{"formula": "F₅TlZr", "sg": "P2₁/c", "xc": "r2SCAN+rVV10", "volume per atom [A^3/atom]": 14.6, "expt.": "volume 15.10 Å³/atom (diffraction)"}
{"formula": "BSb₃Ti₅", "sg": "P6₃/mcm", "xc": "r2SCAN meta-GGA", "volume per atom [A^3/atom]": 16.8}
{"formula": "Hf₄N₆U", "sg": "Cmcm", "xc": "r2SCAN+rVV10", "volume per atom [A^3/atom]": 12.3}
{"formula": "double perovskite Ba2YSbO6", "sg": "Fm-3m", "xc": "HSE06 hybrid DFT", "volume per atom [A^3/atom]": 14.9}
{"formula": "Au₃BiSr₂", "sg": "P2₁/m", "xc": "r2SCAN+rVV10", "volume per atom [A^3/atom]": 26.1}
{"formula": "monoclinic Cr₃Te₄", "xc": "r2SCAN meta-GGA", "volume per atom [A^3/atom]": 25.1}
{"formula": "AgBaO₂", "sg": "P4/mmm", "xc": "r2SCAN meta-GGA", "volume per atom [A^3/atom]": 16.7}
{"formula": "Sb₄Se₃Te₃", "sg": "Cm", "xc": "HSE06+D3", "volume per atom [A^3/atom]": 27.9}
{"formula": "AgBiMg", "sg": "F4̄3m", "xc": "r2SCAN+rVV10", "volume per atom [A^3/atom]": 24.4}
{"formula": "Nb2BC", "sg": "Cmcm", "xc": "r2SCAN meta-GGA", "volume per atom [A^3/atom]": 11.5}
{"formula": "Mg₃Se₂Te", "sg": "Immm", "xc": "r2SCAN+rVV10", "volume per atom [A^3/atom]": 22.2}
{"formula": "GaNbZn₂", "sg": "P4/mmm", "xc": "r2SCAN+rVV10", "volume per atom [A^3/atom]": 14.8}
{"formula": "CuCd2GaTe4", "sg": "I-4", "xc": "r2SCAN+rVV10", "volume per atom [A^3/atom]": 30.5}
{"formula": "Mg₃O₇Ti₂", "sg": "Cmc2₁", "xc": "HSE06 hybrid DFT", "volume per atom [A^3/atom]": 10.0}
{"formula": "Li3La5Ti6Nb2O26", "sg": "P2", "xc": "r2SCANh", "volume per atom [A^3/atom]": 12.3}
{"formula": "In₃Se₄", "sg": "P3̄m1", "xc": "r2SCAN meta-GGA", "volume per atom [A^3/atom]": 29.3}
{"formula": "Ca₂Pt₆Si", "sg": "P6₃/mmc", "xc": "r2SCAN meta-GGA", "volume per atom [A^3/atom]": 18.2}
{"formula": "Zn2GaO2N", "sg": "Cmc21", "xc": "r2SCAN meta-GGA", "volume per atom [A^3/atom]": 11.7}
{"formula": "B₄CaRh₆", "sg": "P6/mmm", "xc": "r2SCAN meta-GGA", "volume per atom [A^3/atom]": 13.8}
{"formula": "Rh2O3(II)-type Al₂O₃", "xc": "r2SCAN+rVV10", "volume per atom [A^3/atom]": 8.3, "expt.": "Al2O3 (R-3c): volume 8.47 Å³/atom (diffraction)"}
{"formula": "CdS", "sg": "P6₃mc", "xc": "r2SCAN meta-GGA", "volume per atom [A^3/atom]": 25.4, "expt.": "CdS (F-43m): volume 24.81 Å³/atom (diffraction)"}
{"formula": "Ca5Ge3O11", "sg": "P-1", "xc": "r2SCAN meta-GGA", "volume per atom [A^3/atom]": 13.7, "expt.": "volume 13.60 Å³/atom (diffraction)"}
{"formula": "Mn3AlC", "sg": "Pm-3m", "xc": "r2SCAN meta-GGA", "volume per atom [A^3/atom]": 12.4}
{"formula": "double perovskite La₂MgO₆Ti", "xc": "HSE06 hybrid DFT", "volume per atom [A^3/atom]": 12.2, "expt.": "volume 12.10 Å³/atom (diffraction)"}